Calculated properties

| crystal | symmetry | system | method | remark | result | measured |
|---|---|---|---|---|---|---|
| Sr2CaAg6 | - | (10-10) film, about 7 Å thick ({11-20} on the underlying hexagonal axes) | GAM | - | work function Φ 3.5 eV | - |
| tantalum arsenide (TaAs) | I41md | titanium dopant on a tantalum site, 1 out of 18 | HSE | doubtful | ΔE_sub -0.7 eV | - |
| scandium monotelluride (ScTe) | P63/mmc | sodium dopant on a scandium site, 1 out of 16 | r²SCAN | - | N(E) within ~0.4 eV of E_F 0.609 states/eV per atom | - |
| B2 IrAl | Pm-3m | Ge substituting for Ir, 1 in 16 | BLYP | doubtful: it includes the strain energy of another functional's geometry | ΔE_sub 3.6 eV | - |
| ordered Mg3Ga0.5Al0.5 | P4/mmm | lead dopant on an aluminum site, 1 out of 4 | HSE | - | N(E) within ~0.4 eV of E_F 0.350 states/eV per atom | - |
| Ti-Ir-Au compound Ti4IrAu | P4/mmm | copper dopant on an iridium site, 1 out of 4 | r2SCAN+rVV10 | - | ΔE_sub 1.8 eV | - |
| tantalum molybdenum nitride TaMoN2 | P2 | - | r2SCAN+SOC | - | mean atomic volume 10 A^3/atom | - |
| Sc2ZrAlC | P4/mmm | - | GGA-PBEsol | - | bulk modulus 120 GPa | - |
| Mo3Ru5 | P-6m2 | (11-20) surface, 5.5 Å film | HSE | doubtful: it includes the strain energy of another functional's geometry | surface energy per unit area 3.0 J m-2 | - |
| cadmium tin selenide Cd3SnSe4 | I-42m | (100) facet, 9.4 Å thick film | HISS | - | calculated VBM–CBM gap 0.7 eV | - |
| Nb-Ir-Ni compound NbIrNi4 | F-43m | neutral nickel on the iridium site, supercell size: 24 atoms | GGA-PBEsol | - | N(E) within ~0.4 eV of E_F 1.092 states/eV per atom | - |
| SnSi2As4 | P-42m | - | r²SCAN | - | unit-cell edge length a 5.405 Å; length of lattice vector c 5.717 Å | - |
| GeSi5C5Sn | Pm | Bi substituting for Sn, 1 in 4 | GGA-PBEsol | - | ΔE_sub 2.4 eV | - |
| GaS | Cm | - | r2SCAN+D3(BJ)-ATM | - | mean atomic volume 22 A^3/atom | GaS (P63/mmc): volume = 21.57 Å³/atom (diffraction) |
| VS2N3Br2 | P-1 | neutral xenon in an interstitial position, relative to the pure elements, supercell of 32 atoms | mBEEF | doubtful: it includes the strain energy of another functional's geometry | E_f 2.1 eV | - |
| Ga3Al10Zn2P6As9 | Cm | two solute atoms far from each other | r²SCAN | - | unit-cell edge length a 13.10 Å; unit cell dimension b 11.78 Å; length of lattice vector c 9.719 Å; minimum distance between the two zinc atoms 5.429 Å | - |
| AlPSe3 | C2/m | neutral selenium vacancy (next to 2 Al and 1 P), relative to the pure elements, supercell of 30 atoms | HSE06+D3(BJ) | doubtful: it includes the strain energy of another functional's geometry | E_f 2.5 eV | - |
| NaCd4As3 | R-3m | Bi substituting for Cd (4-fold site), 1 in 16 | r²SCAN | - | ΔE_sub 1.5 eV | - |
| BaHOBr | Pnma | - | DFT-LDA | doubtful: it includes the strain energy of another functional's geometry | ΔE_f -2.3 eV atom⁻¹ | - |
| GaAlS3 | Cmc21 | sheet, 1 layer | DFT-LDA | - | E_vac − E_VBM 6.9 eV | - |
| scandium indium nitride ScIn2N3 | P-3m1 | - | MACE-MPA-0 (machine-learned potential) | - | elastic stiffness c44 77.72 GPa; ν (Hill average) 0.258; longitudinal wave velocity of the polycrystalline aggregate 6.411 km s⁻¹; transverse elastic wave velocity in the polycrystal 3.663 km s⁻¹; Debye temperature from elastic constants 522.1 K | - |
| Ta-Mo compound TaMo | P4mm | (110) facet, 4.5 Å thick film | r2SCAN+SOC | - | work function Φ 4.5 eV | - |
| calcium vanadium germanide CaVGe3 | P63/mmc | (10-10) facet, 21.3 Å thick film | GGA-PBEsol | - | N(E) within ~0.2 eV of E_F 0.357 states/eV per atom | - |
| magnesium iridium zinc silicide Mg3Ir2ZnSi2 | P3m1 | copper dopant on a magnesium site (next to 4 Ir, 4 Mg and 3 Si), 1 out of 12 | mBEEF | doubtful: it includes the strain energy of another functional's geometry | ΔE_sub 0.5 eV | - |
| Ta-W compound Ta2W | P-3m1 | (10-11) facet, 9.2 Å thick film | DFT-LDA | doubtful: it includes the strain energy of another functional's geometry | surface energy per unit area 3.6 J m-2 | - |
| zinc-blende MgSe | F-43m | Er substituting for Mg, 1 in 27 | GGA-PBEsol | - | unit-cell edge length a 5.963 Å; ⟨d⟩ from the doped site to its 4 NNs 2.757 Å; relative variation of the volume per atom 1.284 % | - |
| lanthanum sesquiselenide (La2Se3) | P21/m | (001) facet, 8.4 Å thick film | GGA-PBEsol | - | conduction band minimum below the vacuum level 2.9 eV | - |
| Au-Cu-In compound Au3CuIn | P21/c | (001) facet, 4.2 Å thick film | r2SCAN+SOC | - | N(E) within ~0.2 eV of E_F 0.288 states/eV per atom | - |
| yttrium germanide Y4Ge7 | P21 | neutral germanium vacancy (site 4 of 4), 44-atom supercell, Y-rich conditions | r2SCAN+rVV10 | doubtful: it includes the strain energy of another functional's geometry | E_f -1.1 eV | - |
| Tl2S2Te | Cmc21 | - | DFT-LDA | doubtful: the gap is so narrow that the bands may be inverted | effective mass of electrons 0.23 m_0 | - |
| In3S4 | I41/amd | Cr substituting for In (6-fold site), 1 in 12 | HSE | - | total spin moment per cell 3.711 μB; largest on-site spin moment 3.201 μB | - |
| ordered Mg0.25Zn0.75Te | - | (11-20) surface slab, ~11 Å thick | r²SCAN | - | calculated VBM–CBM gap 2.5 eV | - |